intermetallic Ir2Co3 (Immm, orthorhombic), (001) plane strained biaxially by -2.25%, remaining dimensions unchanged | PBE | net spin moment 0.89 μ_B/atom
Ge2VSbTe5 (P3m1, trigonal), uniaxial [11-20] strain of -0.5% | LDA | net spin moment 0.23 μ_B/atom
CdCl2-type cobaltous chloride, uniaxial [11-20] strain of +1.6% | PBE+rVV10L | net spin moment 1.00 μ_B/atom
intermetallic CuZr (Pm-3m, cubic), uniaxial strain ∥ [110]: +1.6%, transverse dimensions constant | r2SCAN (remark: doubtful) | net spin moment 0.00 μ_B/atom
intermetallic SrCaMn2Bi4 (P4mm, tetragonal), uniaxial [100] strain of +1.2% | PBEsol (remark: not the ground state) | net spin moment 0.97 μ_B/atom
Mn2SiTeO7 (Cm), -1.6% biaxial strain in the (001) plane | PBEsol | net spin moment 0.73 μ_B/atom
Sr2RuSnO6 (C2/m) | r2SCAN | net spin moment 0.20 μ_B/atom
Co2BaSbAsO8 (R3, rhombohedral), at the lattice parameters of BaCo2AsPO8 | revPBE | net spin moment 0.46 μ_B/atom
intermetallic CrNi3 (R-3m, rhombohedral) | vdW-DF (remark: doubtful) | net spin moment 0.19 μ_B/atom
FeSbSe4, two-dimensional structure | PBE (remark: not the ground state) | net spin moment 0.27 μ_B/atom
ErSi2 (P6/mmm) | PBEsol | net spin moment 0.73 μ_B/atom
Sn4Mn2O9F2 (C2/m, monoclinic) | PBE+U | net spin moment 0.59 μ_B/atom
Co3Ru2PtSi3 (cobalt ruthenium platinum silicide) (Amm2, orthorhombic), at the lattice parameters of Pd3Ru2PtSi3 | WC | net spin moment 0.51 μ_B/atom
Mn2NiCuSb2 (manganese nickel copper antimonide) (R3m, rhombohedral), uniaxial [0001] strain of +0.8% | PBE | net spin moment 1.46 μ_B/atom
TaMn6Al3As3 (tantalum manganese aluminum arsenide) (P-6m2, hexagonal), (0001) plane strained biaxially by -3.6%, remaining dimensions unchanged | PBEsol | net spin moment 0.75 μ_B/atom
Ba2TaRuO6 (barium tantalum ruthenium oxide) (P4/mmm, tetragonal), uniaxial [100] strain of -3% | PBEsol | net spin moment 0.01 μ_B/atom
FeCuC2O6 (R-3, rhombohedral), biaxial ε∥ = -1.5%, (0001) plane | PBE | net spin moment 0.50 μ_B/atom
intermetallic Co3Pd (P-6m2, hexagonal), at the lattice parameters of Co3Cu | PBE | net spin moment 1.30 μ_B/atom
Na2VAlO4 (C2/m), spins alternating (001) planes | HSE03 | net spin moment 0.00 μ_B/atom
GeCo (Pm-3m, cubic), (001)-layered antiferromagnetic order | PBE | net spin moment 0.00 μ_B/atom
Fe2SeTe (P-6m2) | PBEsol (remark: doubtful) | net spin moment 0.83 μ_B/atom
intermetallic FeCoNi2 (F-43m, cubic) | revPBE | net spin moment 1.41 μ_B/atom
BaSrRu2O6 (barium strontium ruthenium oxide) (Amm2, orthorhombic) | PBE | net spin moment 0.09 μ_B/atom
LaMnSi2 (lanthanum manganese silicide) (Cmcm, orthorhombic), biaxial ε∥ = -1%, (100) plane | LDA | net spin moment 0.40 μ_B/atom [expt.: unstrained LaMnSi2 (Cmcm): saturation moment per atom 0.45 μB (powder, 4.2 K, magnetisation extrapolated to infinite field)]
tetragonal monostrontium ruthenate (I4/mcm, tetragonal), pressure: 5 GPa | r2SCAN+rVV10 | net spin moment 0.40 μ_B/atom [expt.: SrRuO3 (orthorhombic distorted perovskite (GdFeO3 type), Pnma) at ambient pressure: saturation moment per atom 0.28 μB (high-field magnetization)]
NaTl2CrF6 (sodium thallium chromium fluoride) (Fm-3m, cubic) | r2SCAN | net spin moment 0.30 μ_B/atom
barium monoferrite (Fe2BaS4), uniaxial [100] strain of -1% | PBE | net spin moment 0.00 μ_B/atom
manganese gallium nitride (Mn3GaN) (P4/mmm, tetragonal), biaxial ε∥ = +3%, (001) plane | PBE (remark: not the ground state) | net spin moment 0.00 μ_B/atom
kappa-AlFe3C (Pm-3m, cubic) | LDA | net spin moment 0.24 μ_B/atom
Mn3Fe4AgO12 (manganese iron silver oxide) (C2/m, monoclinic) | PBE+U | net spin moment 0.11 μ_B/atom
La3TiAl2O9 (lanthanum titanium aluminum oxide) (Cmmm, orthorhombic), biaxial ε∥ = -0.8%, (001) plane | r2SCAN | net spin moment 0.06 μ_B/atom
VSeO4 (P2_1/c, monoclinic), (010)-layered antiferromagnetic order | PBEsol | net spin moment 0.00 μ_B/atom